{"formula": "wurtzite ZnSe", "sg": "P63mc", "case": "Fe substituting for Zn, 5.56% Fe", "xc": "r2SCAN meta-GGA", "net spin moment of the cell [μB]": 4, "largest spin moment on one atom [μB]": 3.437}
{"formula": "AgNi2Sn", "sg": "Ama2", "case": "(0 1 0) facet, film thickness 9.6 Å", "xc": "PET-OMat-S (machine-learned potential)", "surface energy [J/m2]": 0.87}
{"formula": "glaserite-type NaO8Rb3Ru2", "case": "F-on-O substitution (FO) (2-fold site), substituted fraction x = 1/24", "xc": "DFT (PBEsol)", "lattice constant a [Å]": 6.075, "lattice constant c [Å]": 7.845, "mean distance from the doped site to its nearest neighbour [Å]": 2.009, "change in volume per atom [%]": 0.633}
{"formula": "InAl4N5", "sg": "I-4", "case": "(100) surface, 3.5 Å film", "xc": "HSE06 hybrid DFT", "theoretical smallest direct gap [eV]": 1.452, "experimental value": "Al0.8In0.2N (alloy, P63mc): band gap 4.24 eV (film, along c, 300 K, spectroscopic ellipsometry)"}